DFT results

mitrofanovite Pt$_3$Te$_4$, +1.6% biaxial strain parallel to (0001) / PBE+D3(BJ) / atomic volume 23.4 Å³ per atom; vs measured: unstrained Pt3Te4 (R-3m): volume = 23.21 Å³/atom (diffraction)
Cd$_3$SeTe$_2$ [P3m1], P = 6 GPa / PBE+D3 / atomic volume 29.7 Å³ per atom
Mn$_4$O$_3$S$_3$ [R32], +1.5% biaxial strain parallel to (0001) / DFT (PBE) / atomic volume 13.5 Å³ per atom
ordered SnS$_{0.75}$Te$_{1.25}$ [Pm] / vdW-DF-cx / atomic volume 28.6 Å³ per atom
AlGa$_3$P$_3$As [Cm] / PET-OMat-S (machine-learned potential) / atomic volume 21.5 Å³ per atom
Mo2Nb3N5 [R-3m] / DFT (PBE) / atomic volume 10.6 Å³ per atom
TiO$_2$ [P3$_2$21], +1.6% [1-100] uniaxial strain / PET-MAD-S 1.6 (machine-learned potential) / atomic volume 19.8 Å³ per atom; vs measured: unstrained TiO2 (P42/mnm): volume = 10.38 Å³/atom (diffraction)
CaI$_2$ [P4$_2$/mnm] / r2SCAN meta-GGA / atomic volume 42.9 Å³ per atom
Co$_2$RhRu [Cmmm] / r2SCAN+rVV10 (remark: doubtful) / atomic volume 12.6 Å³ per atom
Sn$_2$TiC$_3$ [P3m1] / MACE-MPA-0 (machine-learned potential) / atomic volume 14.6 Å³ per atom
SrHF [F-43m], +0.75% biaxial strain parallel to (001) / DFT (PBEsol) / atomic volume 16.2 Å³ per atom
ordered In$_{0.5}$Ga$_{1.5}$O$_3$ [Cm], +2.4% biaxial strain parallel to (100) / DFT (PBE) / atomic volume 11.9 Å³ per atom
CrB [Cmcm] / rSCAN / atomic volume 8.2 Å³ per atom; vs measured: volume = 8.55 Å³/atom (diffraction)
SnZrBa$_2$O$_6$ [Fm-3m], +1.5% [111] uniaxial strain / PET-OMAD-S (machine-learned potential) / atomic volume 14.4 Å³ per atom
FeCo [P-6m2] / DFT-LDA / atomic volume 9.6 Å³ per atom; vs measured: FeCo (Pm-3m): volume = 11.66 Å³/atom (diffraction)
HfIn$_2$MgO$_6$ [P-3m1], +2.25% [11-20] uniaxial strain / PET-MAD-S 1.6 (machine-learned potential) / atomic volume 12.8 Å³ per atom
HfTe$_2$ [P-3m1] / PBE+D3(BJ) / atomic volume 28.6 Å³ per atom
hcp Ag [P63/mmc], +3% biaxial strain in the (0001) plane / DFT (PBEsol) / atomic volume 17.3 Å³ per atom; vs measured: unstrained Ag (P63/mmc): volume = 17.81 Å³/atom (diffraction)
IrCo [R-3m] / DFT-LDA / atomic volume 12.1 Å³ per atom
CdF2 [P42/mnm] / DFT (PBEsol) / atomic volume 15.4 Å³ per atom; vs measured: CdF2 (Fm-3m): volume = 13.03 Å³/atom (diffraction)
LiYF2I2 [R3m] / SevenNet-l3i5+D3(BJ) (machine-learned potential) / atomic volume 24.2 Å³ per atom
Hg$_3$Cd$_2$ZnS$_3$Te$_3$ [Cm], +0.5% biaxial strain parallel to (001) / DFT (PBEsol) / atomic volume 28.7 Å³ per atom
Ge$_5$SSe$_2$Te$_2$ [Cm] / PET-OMAD-S (machine-learned potential) / atomic volume 23.3 Å³ per atom
Nb$_2$Pd$_3$Se$_8$ [Pbam], -2.4% biaxial strain parallel to (010) / MACE-MPA-0+D3(BJ) (machine-learned potential) / atomic volume 21.4 Å³ per atom
cubic BaSnO3 [Pm-3m] / revPBE / atomic volume 15.1 Å³ per atom; vs measured: volume = 13.87 Å³/atom (diffraction)
In$_2$BAlSb$_4$ [P-4m2] / vdW-DF-cx / atomic volume 29.4 Å³ per atom
Ni2CuSn [P3m1], -1.5% biaxial strain in the (0001) plane / MACE-MPA-0 (machine-learned potential) / atomic volume 13.1 Å³ per atom; vs measured: unstrained Ni2CuSn (Fm-3m): volume = 13.05 Å³/atom (diffraction)
CuAuHf$_4$ [C2/m] / DFT (PBEsol) / atomic volume 19.1 Å³ per atom
α-Ti, -1.6% biaxial strain parallel to (0001) / vdW-DF-C09 / atomic volume 16.4 Å³ per atom; vs measured: unstrained Ti (P63/mmc): volume = 17.64 Å³/atom (diffraction)
NbMoCN [R3m] / DFT (PBEsol) / atomic volume 10.5 Å³ per atom
CsCl-type MnHg [Pm-3m], -1.5% biaxial strain in the (111) plane / DFT (PBE) / atomic volume 17.7 Å³ per atom; vs measured: unstrained MnHg (Pm-3m): volume = 18.21 Å³/atom (diffraction)
ZnAg$_3$Mg$_2$ [R-3m] / DFT (PBE) / atomic volume 18.8 Å³ per atom